DFT results

CuMgMo$_2$N$_3$ in #6 was studied in r2SCAN, where its cell volume per atom equals 10.1 Å³/atom.

Within r2SCAN, Ba3YN3 in C2/m is found to have a cell volume per atom of 23.5 Å³/atom.

Al$_6$ON$_3$ in #156 was studied in r2SCAN, where its cell volume per atom equals 11.8 Å³/atom.

Within r2SCAN, Tl$_2$CaO$_2$ in #8 (non-spin-polarized) is found to have a cell volume per atom of 18.3 Å³/atom.

PuNi3-type ThFe3 in R-3m was studied in r2SCAN, where its cell volume per atom equals 16.4 Å³/atom. Experimentally, it has a volume of 16.27 Å³/atom (diffraction).

Mg$_3$O$_2$ in #164 was studied in r2SCAN, where its cell volume per atom equals 11.6 Å³/atom.

Within r2SCAN+rVV10, NiTe2 in Fd-3m is found to have a cell volume per atom of 24.2 Å³/atom. Measurements on NiTe2 (P-3m1) find a volume of 22.94 Å³/atom (diffraction).

Within r2SCAN, Sc4Mg3Ag3 in P63/mmc is found to have a cell volume per atom of 21.2 Å³/atom.

ScPtGe2As5 in P-1 was studied in r2SCAN+rVV10, where its cell volume per atom equals 21.5 Å³/atom.

KPtTe$_3$ in #14 (non-spin-polarized) was studied in r2SCAN, where its cell volume per atom equals 32.6 Å³/atom.

BaAl$_2$TeO$_6$ in #2 was studied in r2SCAN, where its cell volume per atom equals 13.7 Å³/atom.

LiScRhBi in F-43m was studied in r2SCAN, where its cell volume per atom equals 17.5 Å³/atom.

Within HSE06, CdFe$_4$V$_2$O$_{12}$ in #160 is found to have a cell volume per atom of 12.2 Å³/atom.

Within r2SCAN, ThZrNbSb in P21/m is found to have a cell volume per atom of 25.0 Å³/atom.

Zn$_3$Fe$_2$Al$_4$Te$_{12}$ in #8 was studied in r2SCAN+rVV10, where its cell volume per atom equals 29.0 Å³/atom.

ScZrS$_2$ in #166 was studied in r2SCAN+rVV10, where its cell volume per atom equals 17.6 Å³/atom.

MgTi3O6 in Ia-3 was studied in r2SCAN, where its cell volume per atom equals 10.5 Å³/atom.

RuSiO4 in I-4 was studied in r2SCAN, where its cell volume per atom equals 16.1 Å³/atom.

Within HSE06, RbBaNiIrO$_6$ in #166 is found to have a cell volume per atom of 13.8 Å³/atom.

ZrTiWO$_7$ in #14 was studied in r2SCAN+rVV10, where its cell volume per atom equals 11.5 Å³/atom.

La2Mg3N4 in P21/c was studied in r2SCAN, where its cell volume per atom equals 15.6 Å³/atom.

Within r2SCAN, Ca$_3$Sb in #221 is found to have a cell volume per atom of 31.1 Å³/atom.

BaAuInO$_4$ in #12 was studied in r2SCAN, where its cell volume per atom equals 19.1 Å³/atom.

Within r2SCAN+rVV10, ZrSnW2N6 in C2/c is found to have a cell volume per atom of 14.7 Å³/atom.